Task: estimate the r2SCAN+rVV10 result for the random-alloy phase of CdSTe (90% Te) (P6$_3$mc, No. 186).
Answer: cell volume per atom 33.5 A^3/atom

Q: What does r2SCAN+rVV10 give for monoclinic KTl$_2$ReBr$_8$ (P2/m, No. 10)?
A: The cell volume per atom is 33.0 A^3/atom.

Task: estimate the r2SCAN+U result for the random-alloy phase of Gd$_{0.25}$Y$_{0.75}$VO$_3$ (Pnma, No. 62).
Answer: cell volume per atom 11.3 A^3/atom

Task: estimate the r2SCAN meta-GGA result for monoclinic Cu$_5$Zn$_2$Ga$_2$ (C2/m, No. 12).
Answer: cell volume per atom 13.2 A^3/atom

Q: What does r2SCAN meta-GGA give for Ba4Mo3O10 (I4/mmm)?
A: The cell volume per atom is 14.3 A^3/atom.

Task: estimate the r2SCAN+rVV10 result for rhombohedral BaAl (R$\bar{3}$m, No. 166).
Answer: cell volume per atom 41.8 A^3/atom

When VO2 (Pnma) is measured, the volume is 11.21 Å³/atom (diffraction).
Task: estimate the r2SCAN meta-GGA result for paramontroseite VO$_2$.
Answer: cell volume per atom 10.6 A^3/atom

Task: estimate the r2SCAN+U+rVV10 result for Mn2IBr3 (P-3m1).
Answer: cell volume per atom 28.9 A^3/atom

Q: What does r2SCAN+rVV10 give for the random-alloy phase of Pb$_{0.945}$Sn$_{0.055}$S (Fm$\bar{3}$m, No. 225)?
A: The cell volume per atom is 26.1 A^3/atom.

When ZnF2 (P42/mnm) is measured, the volume is 11.56 Å³/atom (293 K, diffraction).
Task: estimate the r2SCAN meta-GGA result for α-PbO2-type ZnF$_2$.
Answer: cell volume per atom 11.3 A^3/atom

Q: What does r2SCAN+U give for the random-alloy phase of BaMo$_{0.75}$Zr$_{0.25}$O$_3$ (P4/mmm, No. 123)?
A: The cell volume per atom is 13.9 A^3/atom.

Q: What does r2SCAN+rVV10 give for rhombohedral BiSbAs$_2$ (R3m, No. 160)?
A: The cell volume per atom is 28.1 A^3/atom.

Q: What does r2SCAN meta-GGA give for the random-alloy phase of NiRhSi (Pnma, No. 62)?
A: The cell volume per atom is 12.1 A^3/atom.

Task: estimate the r2SCAN+rVV10 result for the random-alloy phase of Ge$_{0.625}$Pd$_{0.375}$S (Fm$\bar{3}$m, No. 225).
Answer: cell volume per atom 17.2 A^3/atom

Task: estimate the r2SCAN+rVV10 result for HfVS4 (C2/m).
Answer: cell volume per atom 20.1 A^3/atom

Measurements on As2Te3 (C2/m) find a volume of 28.45 Å³/atom (diffraction).
Task: estimate the r2SCAN+rVV10 result for alpha-As$_2$Te$_3$.
Answer: cell volume per atom 29.3 A^3/atom